First-principles data

We ran hybrid DFT (HSE06) on SrCaTiPtO₆ (I-4) and found that its computed band gap is 2.59 eV.
When In₅N₂PSb₂ (Imm2) is calculated with hybrid DFT (HSE06), the computed band gap is 0.00 eV.
When delafossite CuGaO2 (R-3m) is calculated with hybrid DFT (HSE06), the computed band gap is 2.44 eV. Experiment gives it a band gap of 2.55 eV (powder, optical absorption).
When AlB3N3Sb (R3m) (on the lattice of AlB3N3As) is calculated with MS-PBEl, the computed band gap is 0.00 eV.
When In4BiSb3 (I4mm) (at 1 GPa) is calculated with hybrid DFT (HSE06), the computed band gap is 0.00 eV.
When InAsS₄ (I-4) (lattice parameters set to InPS₄ values) is calculated with DD-r2SCANH, the computed band gap is 3.21 eV.
When NaAsS₂ (R-3m) is calculated with hybrid DFT (HSE06), the computed band gap is 1.74 eV. As measured, NaAsS2 (P21/c) has a band gap of 2.23 eV.
We ran ωB97X on AgAlS2 (P-4m2) and found that its computed band gap is 7.56 eV. In the lab, AgAlS2 (I-42d) shows a band gap of 3.13 eV (single crystal, room-temperature gap).